DFT results

β-PbO (+1% biaxial strain in the (100) plane, other dimensions held) was studied in DFT-LDA, where its strain energy equals 1.332 meV per atom and its average in-plane stress (tensile positive) equals 1.139 GPa.
triclinic CaAuF5 (P-1, No. 2) (+0.5% biaxial strain in the (001) plane) was studied in r2SCAN meta-GGA, where its lattice parameter a equals 4.311 Å, its c-axis length equals 5.941 Å, its crystallographic density D_x equals 4.615 g cm⁻³, its average nearest-neighbor distance equals 1.993 Å, its shortest bond length from F to its first coordination sphere equals 1.924 Å and its distance from F to its farthest first-shell neighbor equals 2.156 Å.
hexagonal TiTaAlN (P-6m2, No. 187) was studied in PET-MAD-S 1.6 (machine-learned potential), where its enthalpy of formation equals -1.0 eV per atom.
Within PET-OMAD-S (machine-learned potential), monoclinic BiTeS (C2/m, No. 12) (+2.4% uniaxial strain along [010]) (remark: without LO-TO splitting) is found to have a highest Γ-point phonon frequency of 208 cm^-1.
cubic YTaAl4 (F-43m, No. 216) was studied in PET-MAD-S 1.6 (machine-learned potential) (remark: without LO-TO splitting), where its highest Γ-point phonon frequency equals 498 cm^-1.
rhombohedral Fe2Ni2Al (R-3m, No. 166) was studied in PET-OMat-S (machine-learned potential) (remark: without LO-TO splitting), where its highest Γ-point phonon frequency equals 334 cm^-1.
Within BEEF-vdW, RuSn2 (I4/mcm) (+2% biaxial strain in the (110) plane, other dimensions held) is found to have a computed bandgap energy of 0.0 eV.
monoclinic InBiO4 (P2/c, No. 13) (+3% biaxial strain in the (001) plane) was studied in PET-OMAD-S (machine-learned potential), where its average volume per atom equals 14 Å3/atom.
tetragonal RbK2H2F (I4/mmm, No. 139) was studied in PET-MAD-S 1.6 (machine-learned potential), where its Hill-averaged shear modulus G_H equals 13.11 GPa, its E_VRH equals 32.06 GPa, its elastic stiffness constant C11 equals 36.32 GPa, its elastic stiffness constant C12 equals 16.80 GPa, its elastic stiffness constant C13 equals 5.67 GPa and its elastic stiffness constant C33 equals 44.48 GPa.
Within r2SCAN meta-GGA, tetragonal MoSi2 (P4/mmm, No. 123) is found to have a crystallographic density D_x of 5.153 g cm⁻³, an average nearest-neighbor distance of 2.517 Å, a lattice parameter a of 4.045 Å, a c-axis length of 2.995 Å and a mean Si-site bond distance (CN = 6) of 2.631 Å. Experimentally, MoSi2 (tetragonal, I4/mmm) has a density of 6.24 g/cm³ (theoretical density).
Within r2SCAN+rVV10, Zr2GaC (R3m) is found to have an average volume per atom of 17 Å3/atom.
Within DFT (PBEsol), orthorhombic Al3PAs2 (Imm2, No. 44) (-1.5% biaxial strain in the (001) plane) (remark: without LO-TO splitting) is found to have a highest Γ-point phonon frequency of 425 cm^-1.
cubic YCo4Ga (F-43m, No. 216) was studied in SevenNet-0 (machine-learned potential), where its Hill-averaged shear modulus G_H equals 23.54 GPa, its E_VRH equals 66.88 GPa, its elastic stiffness constant C11 equals 161.1 GPa, its elastic stiffness constant C12 equals 129.8 GPa, its elastic stiffness constant C44 equals 30.99 GPa and its Poisson's ratio (Voigt–Reuss–Hill average) equals 0.420.
tetragonal MgB2GeN4 (I-42m, No. 121) was studied in DFT (PBEsol) (remark: doubtful), where its hole effective mass (harmonic mean over directions) equals 0.675 m₀.
Within DFT (PBEsol), tetragonal Ta2V5 (I4/mmm, No. 139) is found to have an average DOS within approximately ±0.2 eV of the Fermi level of 1.532 states/eV per atom.
Within HISS, tetragonal W5Mo4 (I4/mmm, No. 139) (-1% biaxial strain in the (100) plane) is found to have an average DOS within approximately ±0.2 eV of the Fermi level of 0.316 states/eV per atom, a strain energy of 6.951 meV per atom and an average in-plane stress (tensile positive) of -7.109 GPa.
rhombohedral Ba2AuAs (R-3m, No. 166) (on the lattice of Ba2AuP) was studied in HSE06 hybrid DFT, where its computed bandgap energy equals 1.1 eV.
tetragonal MgZn2O3 (I4/mmm, No. 139) (+0.8% biaxial strain in the (001) plane) was studied in HSE06 hybrid DFT, where its computed minimum vertical band gap equals 4.351 eV. In experiments on MgZn2O3 (alloy, P63mc), the band gap is 3.99 eV (film, optical transmission).
Within rev-vdW-DF2, orthorhombic TaIr (Cmcm, No. 63) is found to have an average DOS within approximately ±0.2 eV of the Fermi level of 0.591 states/eV per atom, a mean Fermi speed of 4.081 10⁵ m/s and a relative energy vs. the P4/mmm polymorph of 13.82 meV per atom.
tetragonal Zr2Nb2Zn (I4/mmm, No. 139) was studied in DFT-LDA, where its average DOS within approximately ±0.2 eV of the Fermi level equals 1.059 states/eV per atom.
Within DFT (PBEsol), tetragonal ordered Ba0.5Sr0.5PbO3 (I-42m, No. 121) is found to have an enthalpy of formation of -1.8 eV per atom.
Within r2SCAN meta-GGA, monoclinic LiHClBr (Cm, No. 8) is found to have a direction-averaged optical dielectric constant of 2.515 and a mean long-wavelength refractive index of 1.586.
rhombohedral MgI2 (R-3m, No. 166) was studied in PET-MAD-S 1.6+D3(BJ) (machine-learned potential), where its enthalpy of formation equals -1.5 eV per atom. As measured, MgI2 (P-3m1) has a formation enthalpy of -364.1 kJ/mol (quoted from a thermochemical compilation).
Within AM05, tetragonal MgLi2SnTe4 (I-4, No. 82) (at 3 GPa) is found to have a computed bandgap energy of 1.2 eV.
monoclinic Cu2ZnIn2Se3S2 (Cm, No. 8) was studied in SOGGA11-X, where its computed bandgap energy equals 3.0 eV.
orthorhombic RuAsP (Pmn2_1, No. 31) was studied in BEEF-vdW, where its conduction-band effective mass equals 0.74 m₀.
hexagonal LaCd3Al2 (P6/mmm, No. 191) was studied in r2SCAN meta-GGA, where its crystallographic density D_x equals 6.478 g cm⁻³, its average nearest-neighbor distance equals 2.918 Å, its lattice parameter a equals 5.914 Å, its c-axis length equals 4.486 Å and its mean Cd-site bond distance (CN = 8) equals 2.888 Å.
orthorhombic Al2O3 (Cmc2_1, No. 36) was studied in DD-r2SCANH, where its computed minimum vertical band gap equals 8.432 eV. In the lab, Al2O3 (R-3c) shows a band gap of 9.57 eV (at an unstated temperature, by vacuum ultraviolet spectroscopy).
tetragonal ordered MgS0.4Te0.6 (I-4m2, No. 119) was studied in HISS, where its computed minimum vertical band gap equals 3.555 eV.
rhombohedral SrCP2 (R-3m, No. 166) was studied in r2SCAN meta-GGA, where its average volume per atom equals 31 Å3/atom.
tetragonal MgBeSi2As4 (I-4, No. 82) was studied in B1WC, where its computed bandgap energy equals 1.9 eV.
Within DFT (PBEsol), monoclinic Sr2HfPtO6 (C2/m, No. 12) is found to have an incompressibility of 180 GPa.